Computed values

* Pb₂Al₆Mn (space group No. 189): HISS (remark: doubtful) volume per atom 20.3 Å³/atom
* FeLiSe₂ (space group No. 166): PET-OMat-S (machine-learned potential) volume per atom 17.0 Å³/atom
* Ca₄Sr₂SeTe₅ (space group No. 12), -2% strain applied along the [010] axis: PET-OMat-S (machine-learned potential) volume per atom 33.1 Å³/atom
* Ni₃Ru₃GeSi₅ (space group No. 99): r²SCAN volume per atom 12.5 Å³/atom
* Cu₂Ni₂CoRh (space group No. 8): GGA-PBEsol volume per atom 11.3 Å³/atom
* Au3Cu4Si (space group P4/mmm), at 9 GPa: PET-OMAD-S (machine-learned potential) volume per atom 13.0 Å³/atom
* Ca2SnO4 (space group Pbam), +3% biaxial strain in the (001) plane: r²SCAN volume per atom 13.7 Å³/atom; vs measured: unstrained Ca2SnO4 (Pbam): volume = 13.02 Å³/atom (diffraction)
* Al₅N₃PAs (space group No. 44): MACE-MPA-0 (machine-learned potential) (remark: doubtful: it relaxed to a cell whose proportions differ from the given one's by over 8%) volume per atom 14.3 Å³/atom
* NiPdGe₂ (space group No. 11), -3.6% strain applied along the [001] axis: rev-vdW-DF2 volume per atom 15.2 Å³/atom
* Zr2CrMnCo2 (space group Cmcm), +3% biaxial strain in the (100) plane: r²SCAN (remark: doubtful: it relaxed to a cell whose proportions differ from the given one's by over 8%) volume per atom 15.8 Å³/atom
* Hf3Zr3Ru4Ir2 (space group P4/mmm): GGA-PBEsol volume per atom 16.9 Å³/atom
* CH3N3O2Se (space group P-1), at 8 GPa: rVV10 volume per atom 9.4 Å³/atom
* AuScSr₂S₆ (space group No. 225): BEEF-vdW volume per atom 24.0 Å³/atom
* CoUP₂ (space group No. 129), +2% strain applied along the [001] axis: HSE (remark: doubtful) volume per atom 16.3 Å³/atom
* BaSrCa₄P₂Bi₂ (space group No. 99), ordering with P4mm symmetry, 0% of pairs unlike: r²SCAN volume per atom 37.0 Å³/atom
* InTlF₆ (space group No. 148): GGA-PBEsol volume per atom 15.3 Å³/atom
* PdCo₃ (space group No. 187), NM calculation: MS0 volume per atom 11.2 Å³/atom
* SnGa₄Sb₂Te (space group No. 42), +1.6% isotropic strain within the (001) plane: r2SCAN+D3(BJ) volume per atom 29.4 Å³/atom
* Co₂SiGe (space group No. 4): HISS volume per atom 10.8 Å³/atom
* SnHfS₄ (space group No. 12), -1.5% isotropic strain within the (100) plane: rev-vdW-DF2 volume per atom 22.3 Å³/atom
* Ag₃TeO₃F₃ (space group No. 146): r2SCAN+rVV10 volume per atom 13.7 Å³/atom
* ZnSiP2 (space group Pna21), -0.75% uniaxial strain along [100]: MACE-MPA-0 (machine-learned potential) volume per atom 19.6 Å³/atom
* CS₁₄ (space group No. 166): r2SCAN+rVV10+SOC volume per atom 25.4 Å³/atom; vs measured: volume = 25.30 Å³/atom (diffraction)
* C₆H₄F₄Br₂P₂ (space group No. 2), under 4.5 GPa pressure: r2SCAN+D3(BJ) volume per atom 12.3 Å³/atom
* PdTe₂ (space group No. 205), under 4 GPa pressure: GGA-PBEsol volume per atom 22.7 Å³/atom; vs measured: PdTe2 (P-3m1) at ambient pressure: volume = 23.90 Å³/atom (113 K, diffraction)
* Ni₄Ti₃ (space group No. 139): GGA-PBEsol volume per atom 12.7 Å³/atom; vs measured: Ni4Ti3 (R-3): volume = 13.23 Å³/atom (diffraction)
* Ni₄PtPd₂Fe (space group No. 6): r²SCAN volume per atom 12.6 Å³/atom
* Co₃Mn₂Si (space group No. 65), +3% isotropic strain within the (001) plane: GGA-PBEsol volume per atom 11.2 Å³/atom
* Ag9Au (space group Pmmm): GGA-PBEsol volume per atom 16.7 Å³/atom
* TiIr (space group Pm-3m), at 4 GPa: r2SCAN+rVV10 volume per atom 14.7 Å³/atom; vs measured: TiIr (P4/mmm) at ambient pressure: volume = 15.21 Å³/atom (diffraction)
* Ga₄InP₂N₂Sb (space group No. 8), under 7.5 GPa pressure: PET-OMAD-S (machine-learned potential) volume per atom 17.0 Å³/atom
* MgSnF6 (space group P4/mmm), P4/mmm order with 67% unlike pairs: PET-MAD-S 1.6 (machine-learned potential) volume per atom 15.6 Å³/atom